According to PBE+D3(BJ), rhombohedral Bi$_2$TeI [R$\bar{3}$m] ((0001) in-plane biaxial strain of -1.2%) has a lattice parameter along the a axis of 4.342 angstrom, a c of 53.33 angstrom, a mass density of 7.694 g/cm3, an average nearest-neighbour interatomic distance of 3.098 angstrom, a smallest first-neighbour distance of bismuth of 3.033 angstrom and a distance from bismuth to the furthest atom in its first coordination sphere of 3.271 angstrom. In the lab, unstrained Bi2TeI (R-3m) shows a = 4.38 Å (XRD).
According to PBE, zircon-type hafnium(IV) silicate has a lattice parameter along the a axis of 6.621 angstrom, a c of 6.006 angstrom, a mass density of 6.826 g/cm3 and an average nearest-neighbour interatomic distance of 1.720 angstrom. Experiment gives it a = 6.57, c = 5.96 Å (hafnon) and a density of 7 g/cm³ (hafnon, zircon type).
According to LDA, cubic manganese ditelluride (MnTe$_2$) [Pa$\bar{3}$] has a lattice parameter along the a axis of 6.262 angstrom, a mass density of 8.391 g/cm3 and an average nearest-neighbour interatomic distance of 2.580 angstrom.
According to PBE, Rb2KCs3Cl3Br3 [Cmm2] (biaxially strained by +3.6% in the (010) plane) has a lattice parameter along the a axis of 6.115 angstrom, a b-axis length of 17.18 angstrom, a c of 8.684 angstrom, a mass density of 3.477 g/cm3, an average nearest-neighbour interatomic distance of 3.525 angstrom and a smallest first-neighbour distance of rubidium of 3.488 angstrom.
According to PBE, orthorhombic Ag$_3$In$_3$Au$_2$ [Pmm2] (at 4 GPa) has a lattice parameter along the a axis of 4.623 angstrom, a b-axis length of 6.150 angstrom, a c of 5.377 angstrom, a mass density of 11.54 g/cm3, an average nearest-neighbour interatomic distance of 2.910 angstrom and an avg. NN distance at the Au site (10 neighbors) of 2.978 angstrom.
According to PBEsol, monoclinic IrCoSi$_2$ [P2$_1$] has a lattice parameter along the a axis of 4.568 angstrom, a b-axis length of 4.599 angstrom, a c of 4.584 angstrom, a mass density of 10.60 g/cm3, an average nearest-neighbour interatomic distance of 2.362 angstrom and a conventional unit cell angle β of 90.09 deg.
At the PBE level, In2GaAlSe6 [R3] (+2% uniaxial strain along [0001]) shows a lattice parameter along the a axis of 6.719 angstrom, a c of 18.72 angstrom, a mass density of 5.447 g/cm3, an average nearest-neighbour interatomic distance of 2.617 angstrom, a smallest first-neighbour distance of indium of 2.709 angstrom and a distance from indium to the furthest atom in its first coordination sphere of 2.945 angstrom.
At the PBE level, CrCTe [Pmn21] (+1% biaxial strain in the (010) plane) shows a lattice parameter along the a axis of 3.427 angstrom, a b-axis length of 4.664 angstrom, a c of 5.847 angstrom, a mass density of 6.809 g/cm3, an average nearest-neighbour interatomic distance of 2.102 angstrom and a smallest first-neighbour distance of carbon of 2.062 angstrom.
At the PBE level, V6Ni16Ge7 [Fm-3m] shows a lattice parameter along the a axis of 11.29 angstrom.
At the PBE level, TiZnTl2S4 [C2/m] shows a lattice parameter along the a axis of 14.87 angstrom, a b-axis length of 3.607 angstrom, a c of 6.685 angstrom, a mass density of 6.069 g/cm3, an average nearest-neighbour interatomic distance of 2.588 angstrom and a conventional unit cell angle β of 97.08 deg.
According to PBE, orthorhombic barium metatitanate (under uniaxial strain of +3% in the [100] direction) has a lattice parameter along the a axis of 4.099 angstrom, a b-axis length of 5.709 angstrom, a c of 5.741 angstrom, a mass density of 5.765 g/cm3, an average nearest-neighbour interatomic distance of 2.083 angstrom and a smallest first-neighbour distance of titanium of 1.860 angstrom. Experiment gives BaTiO3 (Amm2) a = 3.99, b = 5.669, c = 5.682 Å (diffraction, on the paper's own axes). Experiment gives unstrained BaTiO3 (P4mm) a density of 6.017 g/cm³.
At the PBEsol level, 15R-carborundum ((0001) in-plane biaxial strain of -0.75%) shows a lattice parameter along the a axis of 3.059 angstrom, a c of 37.85 angstrom, a mass density of 3.257 g/cm3, an average nearest-neighbour interatomic distance of 1.876 angstrom, a smallest first-neighbour distance of silicon of 1.875 angstrom and a distance from silicon to the furthest atom in its first coordination sphere of 1.893 angstrom. Measurements on unstrained SiC (15R, R3m) find a = 3.073 Å and a density of 3.24 g/cm³ (298 K, from lattice parameters).
At the PBEsol level, rhombohedral La$_2$FeAlO$_6$ [R$\bar{3}$] (remark: doubtful: the run may have ended in a false, metastable or unconverged electronic or spin state) shows a lattice parameter along the a axis of 5.365 angstrom, a c of 12.99 angstrom, a mass density of 7.022 g/cm3, an average nearest-neighbour interatomic distance of 2.007 angstrom, a smallest first-neighbour distance of oxygen of 1.889 angstrom and a distance from oxygen to the furthest atom in its first coordination sphere of 1.916 angstrom.
According to PBEsol, tetragonal HgBa$_2$Ca$_2$Pd$_3$O$_8$ [P4/mmm] has a lattice parameter along the a axis of 3.963 angstrom, a c of 16.02 angstrom, a mass density of 6.617 g/cm3 and an average nearest-neighbour interatomic distance of 2.158 angstrom.
According to r2SCAN, monoclinic PdNiGeSi [Pm] has a lattice parameter along the a axis of 5.474 angstrom, a b-axis length of 3.434 angstrom, a c of 11.96 angstrom, a mass density of 7.853 g/cm3, an average nearest-neighbour interatomic distance of 2.364 angstrom and a conventional unit cell angle β of 90.06 deg.
At the PBE+U level, monoclinic Rb$_2$Fe$_2$Ta$_4$O$_{13}$ [C2/m] shows a lattice parameter along the a axis of 16.89 angstrom, a b-axis length of 3.946 angstrom, a c of 9.581 angstrom and a conventional unit cell angle β of 101.4 deg.